First-principles data

At the PBEsol+D3 level, SrTlO6I in P312 shows an electron band mass of 0.40 m0.
At the PBEsol level, Hf2ZnGa in P4/mmm (remark: without LO-TO splitting) shows a highest-frequency Γ mode without LO–TO splitting of 200 cm⁻¹.
At the PBEsol level, Ru2Si in Fm-3m (at a pressure of 12 GPa) shows a frequency of the lowest Γ-point optical mode (negative values denote imaginary frequencies) of 212.3 cm⁻¹.
At the PET-OMAD-S (machine-learned potential) level, W2Ru5Al in Amm2 shows a volume of 13.9 Å^3/atom.
According to HSE06, Ta3Ru in Pm-3n (remark: doubtful: it includes the strain energy of another functional's geometry) has a formation energy of -0.36 eV atom⁻¹.
According to EAM (force field), hcp Al in P6_3/mmc has a volume of 17.0 Å^3/atom. Measurements on Al (Fm-3m) find a volume of 16.41 Å³/atom (diffraction).
At the LDA level, ordered PbGe0.5Sn0.5 in Pmm2 shows an average DOS within approximately ±0.2 eV of the Fermi level of 0.183 states/eV per atom.
At the PET-OMat-S (machine-learned potential) level, CuAl4 in R-3m shows a volume of 15.3 Å^3/atom.